{"compound": "Bi8AuPd", "space_group": "C222", "system": "-2.25% uniaxial strain along [010]", "method": "PET-OMat-S (machine-learned potential)", "cell volume per atom [Å^3/atom]": 29.2}
{"compound": "W2S3Se", "space_group": "P-3m1", "system": "P-3m1 order with 5% unlike pairs", "method": "PBE+D3(BJ)", "cell volume per atom [Å^3/atom]": 18.0}
{"compound": "FeCo", "space_group": "Imma", "experiment": "FeCo (Pm-3m): volume 11.66 Å³/atom (diffraction)", "method": "MACE-MPA-0 (machine-learned potential)", "cell volume per atom [Å^3/atom]": 11.6}
{"compound": "In3Ag2", "space_group": "P-3m1", "method": "PBE", "cell volume per atom [Å^3/atom]": 24.0}
{"compound": "HfN", "space_group": "P63mc", "experiment": "HfN (Fm-3m): volume 11.53 Å³/atom (diffraction)", "method": "PBE", "cell volume per atom [Å^3/atom]": 15.0}
{"compound": "ordered Ge0.625Si0.375", "space_group": "P3m1", "system": "-2.4% uniaxial strain along [11-20]", "method": "CHGNet 0.3.0 (machine-learned potential)", "cell volume per atom [Å^3/atom]": 22.4}
{"compound": "Sn2Ni3", "space_group": "Pnma", "system": "-2% biaxial strain in the (001) plane", "method": "PBEsol", "cell volume per atom [Å^3/atom]": 14.3}
{"compound": "Ta3SbO10", "space_group": "Pm", "method": "MACE-MPA-0 (machine-learned potential)", "cell volume per atom [Å^3/atom]": 17.1}
{"compound": "ZnGeSi2N4", "space_group": "I-4", "method": "PBEsol", "cell volume per atom [Å^3/atom]": 11.2}
{"compound": "Hf2V2CN3", "space_group": "C2/m", "system": "+3% biaxial strain in the (100) plane", "method": "PBEsol", "cell volume per atom [Å^3/atom]": 10.6}
{"compound": "ordered Mg0.25Cd0.75Te", "space_group": "P3m1", "system": "+2% uniaxial strain along [11-20]", "method": "PBE", "cell volume per atom [Å^3/atom]": 35.8}
{"compound": "ordered Mg0.5Zn0.5Te", "space_group": "Cm", "method": "PBEsol", "cell volume per atom [Å^3/atom]": 30.6}